DFT results

formula & symmetry & case & theory & remark & result & measured \\
\hline
Hf4Al2CB & P-3m1 & - & optB86b-vdW & - & DOS within ~0.2 eV of EF 0.489 states/eV per atom & - \\
ordered Si0.5Sn0.375Ge0.125 & P1, #1 & - & HSE06 & - & crystal density 4.442 g/cm^3; nearest-neighbor distance averaged over all atoms 2.456 angstrom; cell length a 5.889 angstrom; cell parameter along the b axis 5.892 angstrom; unit-cell parameter c 7.131 angstrom; avg. distance from Ge to its 4 NNs 2.547 angstrom & - \\
GaZn2Ti3 & P4/mmm, #123 & - & PET-OMat-S (machine-learned potential) & without LO-TO splitting & ω_max(Γ) 249 cm^-1 & - \\
Zn3La & Pmmn, #59 & - & r2SCAN & - & λ 0.664; conduction-electron mean free path at 300 K 3.527 nm & - \\
CoNi2Ga3 & P4/mmm & at 8 GPa & PBEsol & - & atomic volume 11.3 Å^3/atom & - \\
ordered PtAl0.5Ga0.5Ge & P-4m2, #115 & - & PET-MAD-S 1.6 (machine-learned potential) & - & atomic volume 17.4 Å^3/atom & - \\
PdSnSb2 & Cmmm & - & PET-MAD-S 1.6 (machine-learned potential) & - & Voigt–Reuss–Hill shear modulus 19.77 GPa; isotropic Young's modulus in the Voigt–Reuss–Hill (VRH) scheme 54.02 GPa; Poisson's ratio (Voigt–Reuss–Hill average) 0.366; longitudinal sound velocity vl (polycrystalline) 3.455 km/s; polycrystalline transverse sound velocity 1.587 km/s; ΘD (elastic) 182.6 K & - \\
ordered BaHf0.5Zr0.5SiO5 & P-1, #2 & - & vdW-DF & - & atomic volume 14.5 Å^3/atom & - \\
zinc tin antimonide (ZnSnSb2) & I-42d, #122 & - & LDA & doubtful: the gap is so narrow that the bands may be crossed or inverted & calculated band gap Eg 0.02 eV & band gap 0.4 eV (chalcopyrite) \\
ordered Sr2BO3Br0.5Cl0.5 & P3m1, #156 & - & PBEsol & - & harmonic mean of the directional hole effective masses 1.400 m0; Voigt–Reuss–Hill shear modulus 28.86 GPa; isotropic Young's modulus in the Voigt–Reuss–Hill (VRH) scheme 74.14 GPa; c11 129.9 GPa; c12 46.33 GPa & - \\
antimony selenobromide (SbSeBr) & R3m, #160 & - & DD-r2SCANH & - & calculated direct gap Eg,dir 1.451 eV & - \\
stannite copper cobalt tin sulfide & - & - & PBEsol+DMFT & not the ground state & largest screened d-shell local moment in the paramagnetic phase 2.790 μ_B; largest instantaneous d-shell magnetic moment 2.845 μ_B & - \\
Sr2Al3Sn & R-3m & - & HSE12s & - & DOS within ~0.2 eV of EF 0.368 states/eV per atom & - \\
GaSH & P-6m2, #187 & - & WC & - & atomic volume 11.9 Å^3/atom & - \\
magnesium sulfate (MgSO4) & Cmcm, #63 & at a pressure of 7.5 GPa & r2SCAN & - & cell length a 5.125 angstrom; cell parameter along the b axis 7.637 angstrom; unit-cell parameter c 6.154 angstrom; crystal density 3.319 g/cm^3; nearest-neighbor distance averaged over all atoms 1.548 angstrom; shortest S–X distance (X in the first shell) 1.444 angstrom & MgSO4 (Cmcm): a = 5.169, b = 7.868, c = 6.467 Å (4 K, diffraction, on the paper's own axes); MgSO4 (orthorhombic, Cmcm) at ambient pressure: density 2.96 g/cm³ \\
LaO2 & Amm2 & - & HSE06+BSE & doubtful & Eb (lowest direct exciton) 1.643 eV; energy of the first bright exciton 3.202 eV; BSE refractive index at 589 nm 2.022 & - \\
Sc2SiTe & R3m, #160 & - & HSE06 & - & calculated band gap Eg 0.00 eV & - \\
GaSc3N & P63/mmc, #194 & - & r2SCAN & - & calculated band gap Eg 0.00 eV & - \\
SnZn2S4 & I-42m, #121 & - & r2SCAN & - & electron effective mass m* 0.27 m0 & - \\
Ag5Sn & C2 & - & MS-B86bl & - & calculated band gap Eg 0.00 eV & - \\
Hf2WPd & P4/mmm & +1.5% uniaxial strain along [110] & r2SCAN & - & mean lateral strain ε_lat -0.474 % & - \\
Li2KP & R3m, #160 & - & BLYP & - & lowest zone-centre optic mode frequency (negative when imaginary) 63.25 cm^-1 & - \\
4H-silicon carbide & - & (11-20)-plane biaxial strain: -1% & PBEsol & - & lowest zone-centre optic mode frequency (negative when imaginary) 186.6 cm^-1; average κL at 300 K 460.9 W/(m K); basal-plane (⊥ c) lattice thermal conductivity at T = 300 K 492.8 W/(m K); κph ∥ c at 300 K 396.9 W/(m K); direction-averaged lattice contribution to the thermal conductivity at 300 K with every element isotopically pure 522.2 W/(m K) & SiC (4H, P63mc): thermal conductivity 4.8 W/(cm K) (single crystal, 5e+15 carriers per cm³, in the basal plane, 298 K, n-type, steady-state temperature difference); unstrained SiC (4H, P63mc): thermal conductivity 4.9 W/(cm K) (298 K, high purity), thermal conductivity 345 W/(m K) (single crystal, along c, 300 K, semi-insulating) \\
LiZrCu4 & F-43m & +1.5% shear strain between [110] and [001] & r2SCAN & - & DOS within ~0.2 eV of EF 0.553 states/eV per atom; ΔE vs. the undeformed cell 0.658 meV per atom; shear stress 0.991 GPa & - \\
Lu3FeSb & Pm-3m & - & HSE06 & - & compression modulus 62 GPa & - \\
LaCuSnS3 & P21/m & - & r2SCAN & doubtful: it relaxed to a cell whose proportions differ from the given one's by over 8% & electron effective mass m* 0.95 m0 & - \\
ordered GaTe0.75Se0.25 & P3m1, #156 & at a pressure of 6 GPa & M08-HX & - & calculated direct gap Eg,dir 3.632 eV & - \\
Co3Al & Pm-3m & - & PBEsol+SOC & - & DOS within ~0.4 eV of EF 1.499 states/eV per atom; largest local magnetic moment (spin contribution) 1.320 μ_B; magnitude of the largest atomic orbital magnetic moment 0.105 μ_B & - \\
chalcopyrite copper indium sulfide & - & (001)-plane biaxial strain: +1% & PBEsol & - & atomic volume 20.9 Å^3/atom & unstrained CuInS2 (I-42d): volume 21.04 Å³/atom (diffraction) \\
PdS2Cl6 & P-1 & at 1 GPa & rVV10 & - & atomic volume 23.9 Å^3/atom & - \\
SnCd3SeTe3 & R3m, #160 & in the Cd3ZnSeTe3 lattice & r2SCAN & without LO-TO splitting & ω_max(Γ) 183 cm^-1 & - \\
Nb8Tl & Fmmm & on the lattice of Nb8Al & PBEsol & without LO-TO splitting & ω_max(Γ) 241 cm^-1 & - \\